Calculated properties

r2SCAN+U predicts that Li5Cu3Co2O10 [C2/m] has a volume of 8.3 Å³/atom. r2SCAN+rVV10 predicts that HgVO3 [P-1] has a volume of 14.0 Å³/atom. r²SCAN predicts that tetragonal LiYS<sub>2</sub> [No. 141] has a volume of 20.6 Å³/atom. HSE06+D3 predicts that rhombohedral LiOCN [No. 160] has a volume of 10.5 Å³/atom. r2SCAN+rVV10 gives rhombohedral TlAuI<sub>2</sub> [No. 166] a volume of 35.3 Å³/atom. Experimentally, MgIn2S4 (Fd-3m) has a volume of 21.80 Å³/atom (diffraction). r2SCAN+rVV10 predicts that MgIn2S4 [Imma] has a volume of 22.0 Å³/atom. r²SCAN predicts that tetragonal Zr<sub>2</sub>TaCN<sub>2</sub> [No. 139] has a volume of 11.8 Å³/atom. r2SCAN+rVV10 gives monoclinic CsGaSbBr<sub>7</sub> [No. 8] a volume of 35.0 Å³/atom. r²SCAN gives monoclinic TlSeH [No. 11] a volume of 24.3 Å³/atom. r²SCAN predicts that rhombohedral Y<sub>2</sub>Rh<sub>3</sub>GeH<sub>2</sub> [No. 166] has a volume of 14.3 Å³/atom. r²SCAN predicts that triclinic Tl<sub>2</sub>SiS<sub>3</sub> [No. 2] has a volume of 27.2 Å³/atom. r²SCAN gives hexagonal RaPt [No. 194] a volume of 32.5 Å³/atom. r²SCAN gives PbAl2S4 [Cccm] a volume of 23.4 Å³/atom. PBEsol gives cubic Pd<sub>2</sub>HgTl [No. 225] a volume of 17.6 Å³/atom. As measured, CuAl2 (I4/mcm) has a volume of 14.96 Å³/atom (diffraction). r²SCAN predicts that theta-CuAl2 [I4/mcm] has a volume of 14.4 Å³/atom. rev-vdW-DF2 predicts that Mg2In2Te5 [P-3m1] has a volume of 32.7 Å³/atom. PBEsol gives hexagonal Li<sub>5</sub>Ba [No. 191] a volume of 28.1 Å³/atom. r2SCAN+D4 gives triclinic Ga<sub>4</sub>(NH<sub>3</sub>)(NH<sub>2</sub>)Cl<sub>9</sub> [No. 1] a volume of 19.8 Å³/atom. Experiment gives Ca(ClO2)2 (Ccce) a volume of 14.84 Å³/atom (293 K, diffraction). r2SCAN+rVV10 gives monoclinic Ca(ClO<sub>2</sub>)<sub>2</sub> [No. 12] a volume of 16.1 Å³/atom. Experiment gives Bi2O3 (P-421c) a volume of 16.88 Å³/atom (diffraction). r2SCAN+rVV10 gives trigonal Bi<sub>2</sub>O<sub>3</sub> [No. 164] a volume of 15.1 Å³/atom. r2SCAN+rVV10 gives cubic La<sub>3</sub>CdCl<sub>3</sub> [No. 221] a volume of 31.7 Å³/atom. r2SCAN+rVV10 gives tetragonal BaTe<sub>2</sub> [No. 140] a volume of 38.6 Å³/atom. r²SCAN gives trigonal Mg<sub>3</sub>Pd<sub>3</sub>InSb<sub>2</sub> [No. 156] a volume of 20.9 Å³/atom. r²SCAN gives rhombohedral ordered Sn<sub>0.5</sub>Ge<sub>0.5</sub>Se [No. 160] a volume of 25.9 Å³/atom.